Calculated properties

1. CdK2GeO4 (I-42m): r2SCAN formation energy -1.66 eV per atom
2. scandium technetium germanide (ScTc4Ge2) (P42/mnm): r2SCAN formation energy -0.39 eV per atom
3. Cu2CaNa2GeSiSe6 (P1): r2SCAN+rVV10 formation energy -0.88 eV per atom
4. wadsleyite (Mg2SiO4) (Imma): r2SCAN formation energy -3.06 eV per atom; vs experiment: formation enthalpy -2147 kJ/mol, or -3.179 eV/atom (powder, 298 K, drop-solution calorimetry)
5. CaFe2O4-type Ga2CaO4: r2SCAN formation energy -2.44 eV per atom
6. zinc zirconium nitride (ZnZr6N4) (Cmcm): r2SCAN formation energy -1.51 eV per atom
7. niobium oxide (Nb9O) (P-3m1): r2SCAN formation energy -0.40 eV per atom
8. lutetium germanide (Lu5Ge3) (I4/mcm): r2SCAN formation energy -0.78 eV per atom; vs experiment: Lu5Ge3 (P63/mcm): formation enthalpy -745 kJ/mol, or -0.965 eV per atom (give or take 0.023, at 298 K)